* Sr3MnN3 in Cmcm, neutral nitrogen vacancy (site 2 of 2), calculated in a cell of 28 atoms: PBEsol0 calculated max. energy gap near EF 1.125 eV, calculated ε(lowest unoccupied) − ε(highest occupied) 1.125 eV, total magnetic moment per cell 1 μ_B, maximum site-projected spin moment 3.110 μ_B
* LSO (Lu2SiO5) in P21/c, substitutional sodium on the lutetium site (site 2 of 2), substitution level 1/8: mBEEF calculated max. energy gap near EF 4.186 eV, calculated ε(lowest unoccupied) − ε(highest occupied) 0.826 eV [observed: undoped Lu2SiO5 (C2/c): optical gap 6.6 eV (8 K)]
* Ba2SrCaS4 in P2/m, substitutional chlorine on the sulfur site (next to 3 Ba, 1 Ca and 2 Sr), substitution level 1/16: HSE calculated max. energy gap near EF 3.053 eV, calculated ε(lowest unoccupied) − ε(highest occupied) 0.000 eV
* Ba2CaSnTe4 in P2/m, neutral calcium vacancy, calculated in a cell of 32 atoms: HSE calculated max. energy gap near EF 2.116 eV, calculated ε(lowest unoccupied) − ε(highest occupied) 0.000 eV
* CdHg2Se2Te in Cm, substitutional sulfur on the tellurium site, substitution level 1/6: r2SCAN0 calculated max. energy gap near EF 1.250 eV, calculated ε(lowest unoccupied) − ε(highest occupied) 1.250 eV
* Pb8Se5Te3 in P2/m, Li substituting for Pb (site 3 of 4), 1 in 16: HSE calculated max. energy gap near EF 0.525 eV, calculated ε(lowest unoccupied) − ε(highest occupied) 0.000 eV
* silver aluminum sulfide (AgAlS2) in P3m1, substitutional tungsten on the silver site, substitution level 1/9: r²SCAN calculated max. energy gap near EF 0.395 eV, calculated ε(lowest unoccupied) − ε(highest occupied) 0.395 eV [observed: undoped AgAlS2 (chalcopyrite, I-42d): band gap 3.13 eV]
* SrAg2Te2 in I4/mmm: GW (G0W0@r2SCAN) calculated max. energy gap near EF 1.019 eV, calculated ε(lowest unoccupied) − ε(highest occupied) 1.019 eV